First-principles data

GaBPSb (P3m1), under uniaxial strain of -4.5% in the [0001] direction
functional: HSE06@PBE
computed band gap: 1.02 eV

NaCl-type sodium bromide
functional: HSE06
computed band gap: 5.27 eV
lab value: band gap 7.5 eV (rock-salt, approximate)

MgGeO2 (R-3m)
functional: HSE06@PBE
computed band gap: 1.92 eV

defect chalcopyrite cadmium aluminum selenide
functional: PBE0@PBE
computed band gap: 3.70 eV
lab value: band gap 3.07 eV (single crystal, 85 K, transmittance and reflectance)

ordered Cd<sub>0.5</sub>Hg<sub>0.5</sub>S (P3m1)
functional: PBE0
computed band gap: 1.93 eV

titanium(IV) oxide (P2<sub>1</sub>/c), same cell size and shape as ZrO<sub>2</sub>
functional: PBE
remark: doubtful: a control may not isolate what it is meant to, or may not be quite as described
computed band gap: 2.61 eV
lab value: unstrained TiO2 (phase not stated): band gap 2.9 eV

zinc germanium dinitride (R-3m)
functional: LDA
computed band gap: 0.68 eV
lab value: ZnGeN2 (Pna21): band gap 3.2 eV (powder, diffuse reflectance at room temperature)

B<sub>2</sub>PSb (R3m), under uniaxial strain of -3% in the [0001] direction
functional: r²SCAN+D4
computed band gap: 0.58 eV

frankdicksonite (barium difluoride), [110] axis strained by +3%, remaining dimensions unchanged
functional: PBEsol
computed band gap: 6.60 eV
lab value: unstrained BaF2 (Fm-3m): band gap 10.6 eV

rock salt potassium hydride
functional: MS2
computed band gap: 3.97 eV

ordered In<sub>0.5</sub>Al<sub>0.5</sub>N (P3m1), -1.6% (0001) biaxial strain
functional: GW (G0W0 from PBE)
computed band gap: 1.81 eV
lab value: In0.5Al0.5N (alloy, wurtzite, P63mc): optical gap 2.56 eV (film, sputtered on sapphire, degenerate n-type 10^20-10^21 cm-3, Burstein-Moss shifted)

GaAlO<sub>3</sub> (R3m), -0.5% (0001) biaxial strain
functional: LDA
remark: doubtful: it relaxed to a cell whose proportions differ from the given one's by over 8%
computed band gap: 2.95 eV
lab value: GaAlO3 (alloy, R-3c): band gap 6.45 eV (film, XPS energy-loss onset)

Sn<sub>3</sub>Se<sub>2</sub>Te (P-3m1)
functional: LDA
computed band gap: 0.00 eV

palladium, -3% (001) biaxial strain
functional: PBEsol
computed band gap: 0.00 eV
lab value: unstrained Pd (Fm-3m): band gap 0 eV (a metal, no gap)

Ti<sub>2</sub>CS MAX phase, under an applied pressure of 10 GPa
functional: vdW-DF-cx
computed band gap: 0.00 eV
lab value: Ti2CS (MAX phase, P63/mmc) at ambient pressure: band gap 0 eV (a metal, no gap)

1T-niobium(IV) telluride (P-3m1), same cell size and shape as PdTe<sub>2</sub>
functional: PBE
computed band gap: 0.00 eV
lab value: unstrained NbTe2 (C2/m): band gap 0 eV (a metal, no gap)

Hf2CuAl (P4/mmm)
functional: PBEsol
computed band gap: 0.00 eV

ordered Sc<sub>0.5</sub>In<sub>0.5</sub>N (P4/mmm), -1% (001) biaxial strain
functional: HSE06
computed band gap: 1.77 eV

B2 ScAg (Pm-3m)
functional: WC
computed band gap: 0.00 eV

B1 lithium chloride, under an applied pressure of 5 GPa
functional: LDA
computed band gap: 6.53 eV
lab value: LiCl (NaCl structure, Fm-3m) at ambient pressure: band gap 9.4 eV

MgCd2Se3 (P3m1)
functional: PBEsol
computed band gap: 0.94 eV

rock salt rubidium fluoride (Fm-3m)
functional: PBE0@PBE
computed band gap: 8.59 eV
lab value: band gap 10.3 eV (rock salt, mostly low-temperature values)

calcite-type cadmium(II) carbonate, under an applied pressure of 12 GPa
functional: PBE0@PBE
computed band gap: 5.97 eV

rutile MgF2 (P42/mnm), -1% uniaxial strain along [001]
functional: HSE06
computed band gap: 9.38 eV
lab value: unstrained MgF2 (P42/mnm): optical gap 11.8 eV (single crystal, approximate one-photon absorption edge)